First-principles data

We ran rev-vdW-DF2 on HfSn2S5Se [Cm] and found that its electron effective mass is 0.83 m_e. We ran PBE on chalcopyrite CuInSe2 [I-42d] and found that its lattice constant a is 5.863 Å, its lattice constant c is 11.80 Å, its density is 5.507 g/cm³, its mean distance to the nearest neighbour is 2.496 Å and its shortest distance between two atoms is 2.443 Å. In the lab, it shows a = 5.785, c = 11.57 Å (chalcopyrite, 298 K) and a density of 5.77 g/cm³ (chalcopyrite). When Pb [Fm-3m] is calculated with LAK, the volume is 34.9 Å³/atom. Experiment gives it a volume of 30.33 Å³/atom (diffraction). When TlAlSSe [R3m] is calculated with PET-OMAD-S (machine-learned potential), the volume is 21.7 Å³/atom. When the (11-20) surface of HfSiC2 [R3m] (6.6 Å film) is calculated with LDA, the electron affinity is 3.10 eV. When In2GaAl4PAs6 [Cm] is calculated with GFN1-xTB (tight binding), the shear modulus (Hill average) is 23.11 GPa, the Young's modulus (Hill average) is 61.85 GPa and the highest zone-centre vibration of the computed cell is 418.3 cm⁻¹. When the (110) surface of half-Heusler TaFeSb [F-43m] (8.3 Å film) is calculated with PET-OMat-S (machine-learned potential), the surface energy is 1.85 J/m2. When a freestanding sheet of TaInPI [P3m1] (thickness of 3 layers) is calculated with rev-vdW-DF2, the density of states within about 0.2 eV of the Fermi level is 0.574 states/eV per atom. We ran WC on a (010) film of InSn (about 10 Å thick ({110} on the underlying cubic axes), with Cd for the outermost In) and found that its work function is 3.90 eV. When a Pd(Ag) center (12-fold site) in Ag3Au2InSn2 [Pm] (dopant: Pd, 8.33%) is calculated with PBEsol, the lattice constant a is 5.640 Å, the lattice constant b is 4.181 Å, the lattice constant c is 6.789 Å, the mean distance from the doped site to its 12 nearest neighbours is 2.957 Å and the change in volume per atom is -1.030 %. When zinc-blende AlAs [F-43m] is calculated with PW91, the bulk modulus is 68 GPa. Experimentally, it has a bulk modulus of 77 GPa (zincblende). When an As(S) center (site 3 of 5) in ordered MoS1.25Se0.75 [P3m1] (dopant: As, 5%) is calculated with r2SCAN+D3(BJ), the lattice constant a is 3.227 Å, the lattice constant c is 24.98 Å, the mean distance from the doped site to its 3 nearest neighbours is 2.528 Å and the change in volume per atom is -0.195 %. When ordered AlSb0.25As0.5P0.25 [P-42m] is calculated with GFN1-xTB (tight binding), the shear modulus (Hill average) is 25.36 GPa, the Young's modulus (Hill average) is 67.88 GPa and the highest zone-centre vibration of the computed cell is 391.5 cm⁻¹. When a neutral Al vacancy in ScAlB2N4 [Pm] (32-atom cell, from the pure elements) is calculated with PBEsol, the formation energy is 6.26 eV. We ran r2SCAN on a neutral O interstitial in GdPtBi [F-43m] (24-atom cell) (remark: doubtful) and found that its net spin moment of the cell is 56.66 μB and its largest spin moment on one atom is 7.034 μB. We ran LDA on a V(Zr)^× center in beta-ZrNCl (24-atom cell, chemical potentials of the pure elements) (remark: doubtful: it includes the strain energy of another functional's geometry) and found that its formation energy is 12.90 eV. We ran PET-OMat-S (machine-learned potential) on a V(Si)^× center (site 5 of 5) in ordered Si0.5Ge0.5 [Cm] (30-atom simulation cell, Ge-rich chemical potentials) and found that its formation energy is 3.09 eV. When a slab cut parallel to the (100) plane of SrZnPF (thickness t ≈ 8 Å) is calculated with optB88-vdW, the electron affinity is 2.87 eV. When CsNaPdI2Br4 [I-4m2] is calculated with rev-vdW-DF2, the volume is 34.0 Å³/atom. We ran PBE0 on a freestanding sheet of BN [P-6m2] (1-layer-thick film) and found that its ionization potential is 7.00 eV. We ran PBEsol on a freestanding sheet of TiSSe [P3m1] (thickness of 4 layers) (remark: doubtful) and found that its work function is 5.56 eV. When the (11-20) surface of AgInSn [P3m1] (3.5 Å film) is calculated with r2SCAN+D3(BJ), the work function is 4.45 eV. When the (100) surface of TiSiO4 [Pmn21] (8.5 Å film) is calculated with r2SCAN, the ionization potential is 6.56 eV. When the (001) face of monoclinic HfO2 [P2_1/c] (10.6 Å thick film) is calculated with PBE, the mean distance to the nearest neighbour is 2.005 Å, the distance between the film's outermost nuclei is 10.03 Å and the shortest distance between two atoms is 1.974 Å.